Computed values

We ran DFT (PBE) on the (11-20) surface of RbLi2H3 (space group P-3m1) (6.7 Å film) (remark: doubtful: the cells may differ in a second way, such as a distortion that only some of them made, so their differences needn't come from the stated change) and found that its electron affinity (EA) is 0.85 eV.

When the (10-11) surface of Ca2P (space group R-3m) (10.6 Å film) is calculated with DFT (PBEsol), the average nearest-neighbor distance is 2.754 Å, the extent of the slab's atomic coordinates along the surface normal is 8.112 Å and the minimum atomic pair distance r_min is 2.699 Å.

When the (10-10) surface of wurtzite GaN (space group P63mc) (8.3 Å film) is calculated with HSE06@PBE, the electron affinity (EA) is 3.68 eV. In the lab, it shows an electron affinity of 4.06 eV ((10-10) face, scanning tunnelling spectroscopy in vacuum).

We ran DFT (PBE) on a neutral Li vacancy (V_Li) in Li2HfF6 (space group P-31m) (supercell size: 27 atoms) and found that its computed max. energy gap near E_F is 7.538 eV and its computed highest occupied to lowest unoccupied eigenvalue gap is 0.000 eV.

When a neutral Cr vacancy in MoCr2Si6 (space group C222) (36-atom cell, from the pure elements) is calculated with PET-OMat-S (machine-learned potential), the defect formation enthalpy ΔH_f is 2.57 eV.

When a (11-20)-oriented Ga3P2As surface (space group P3m1) (7.9-Å-thick slab) is calculated with rSCAN, the ionization energy is 5.56 eV.

When a (111)-oriented β-Co surface (4.0-Å-thick slab) is calculated with DFT (PBEsol), the mean density of states in a window of roughly ±0.2 eV centred on E_F is 0.773 states/eV per atom, the spin polarisation of the electronic states near the Fermi level is -58.21 % and the maximum spin magnetic moment on a single atom is 1.662 μB.

We ran DFT (PBEsol) on Se substituting for I in Ca3PI3 (space group I4132) (1 in 12) and found that its unit-cell edge length a is 12.14 Å, its average bond length at the dopant site (4 nearest neighbors) is 2.873 Å and its ΔV/V (per-atom volumes) is -1.081 %.

When the (11-20) surface of Mg2AsI (space group P3m1) (4.1 Å film) is calculated with DFT-LDA (remark: doubtful: it includes the strain energy of another functional's geometry), the surface energy per unit area is 0.47 J/m².

When a (11-20)-oriented In2AlNP2 surface (space group P3m1) (3.8-Å-thick slab) is calculated with DFT (PBEsol), the average nearest-neighbor distance is 2.184 Å, the extent of the slab's atomic coordinates along the surface normal is 2.879 Å and the minimum atomic pair distance r_min is 2.055 Å.

We ran DFT (PBEsol) on Fe3Co3Pd2PtNi3 (space group Pm) and found that its mean separation ⟨d⟩ between platinum and its 12 closest neighbors is 2.613 Å and its mean separation ⟨d⟩ between palladium and its 12 closest neighbors is 2.585 Å.

When TiNbRu4Al2 (space group R-3m) is calculated with r2SCAN meta-GGA (remark: doubtful: it includes the strain energy of another functional's geometry), the formation energy is -0.77 eV per atom.

We ran DFT (PBEsol) on a (001)-oriented monoclinic ZrO2 surface (space group P2_1/c) (7.8-Å-thick slab) and found that its ionization energy is 7.17 eV.

We ran GFN1-xTB (tight binding) on SnSi5Ge6 (space group Pm) and found that its volume per atom is 23.8 Å^3/atom.

When a (110)-oriented film of CdGeAs2 (approximately 8 Å thick, indexed in the ordered unit cell, with N on the outermost As sites) is calculated with DFT (PBEsol), the average nearest-neighbor distance is 2.211 Å, the out-of-plane distance between the outermost atoms is 6.346 Å and the nearest-neighbour separation between a substitutional atom and the host film is 1.761 Å.

We ran DFT-LDA on SrMgF4 (space group Cmc2_1) (remark: doubtful: it includes the strain energy of another functional's geometry) and found that its formation energy is -4.09 eV per atom.

We ran DFT (PBEsol) on a (100) slab of umangite (Cu3Se2) (12.5-Å-thick slab) and found that its workfunction is 5.49 eV.

When a (10-11) film of CaZn2Sb2 (about 14 Å thick) is calculated with r2SCAN meta-GGA, the ionization energy is 4.14 eV.

We ran rigid-ion Morse (force field) on a (11-20)-oriented ordered Mg0.5Zn0.5O surface (space group R-3m) (5.9-Å-thick slab) and found that its surface energy per unit area is 1.96 J/m².

When Sn-site In (In_Sn) (site 1 of 2) in NaLiSn4As4 (space group P-1) (site fraction 1/12) is calculated with DFT (PBE), the energy of substitution is 0.21 eV.

We ran DFT-LDA on Al substituting for Ge (site 1 of 2) in GeSi2N4 (space group Pm) (1 in 4) (remark: doubtful: the moment doesn't fit the electron count, so bands are partly filled on this k-mesh) and found that its total spin moment m_s of the cell is 0.614 μB and its maximum spin magnetic moment on a single atom is 0.180 μB.

We ran DFT (PBE) on the (001) surface of GeSiN2O (space group P21) (19.2 Å film) (remark: doubtful: it includes the strain energy of another functional's geometry) and found that its surface energy per unit area is 1.50 J/m².

We ran r2SCAN meta-GGA on Au substituting for Sn (site 2 of 2) in PbSn2O3 (space group P21/m) (1 in 8) and found that its mean density of states in a window of roughly ±0.4 eV centred on E_F is 0.099 states/eV per atom.

We ran HSE06@PBE on AlN (space group P-6m2) and found that its computed electronic band gap is 2.88 eV. Experiment gives AlN (P63mc) a band gap of 6.28 eV.